DFT results

Q: What does r²SCAN+rVV10 give for hexagonal tungsten disulfide (remark: without LO-TO splitting)?
A: The top optical phonon is 442 cm⁻¹.
Measurements on it find a highest zone-centre phonon of 438.3 cm⁻¹ (powder, 300 K, infrared reflectance).

Task: estimate the RPBE result for C14 Laves phase NbFe2 (space group P63/mmc) (+2% biaxial strain in the (0001) plane, other dimensions held).
Answer: density of states within about 0.4 eV of the Fermi level 1.288 states/eV per atom, spin polarisation near the Fermi level -2.13 % and largest spin moment on one atom 1.960 μB

Task: estimate the PBEsol result for LaSi2 (space group I4/mmm).
Answer: density of states within about 0.2 eV of the Fermi level 0.490 states/eV per atom and mean Fermi velocity 6.375 10⁵ m/s

Q: What does PBEsol give for aluminum orthoborate (space group R-3c) (on the lattice of ScBO3)?
A: The lowest optical phonon at the zone centre (negative if imaginary) is -81.94 cm⁻¹, the mean electronic relative permittivity is 3.387, the long-wavelength refractive index (mean over directions) is 1.840 and the birefringence (extraordinary less ordinary index) is -0.103.

Q: What does HSEsol give for Ti4S7Se (space group Pm) (on the lattice of Sn4S7Se)?
A: The calculated band gap is 1.2 eV.

Q: What does PW91 give for an atomically thin sheet of tin monoselenide (+2% biaxial strain in its plane)?
A: The energy relative to the unstrained cell is 4.826 meV/atom and the mean in-plane stress, positive in tension is 0.871 N/m.

Task: estimate the PET-OMat-S (machine-learned potential) result for WMn (space group Pm-3m) (remark: not the ground state).
Answer: energy of formation 0.1 eV per atom

Task: estimate the PBE0 result for Li4TiCO6 (space group C2).
Answer: calculated smallest direct gap 6.897 eV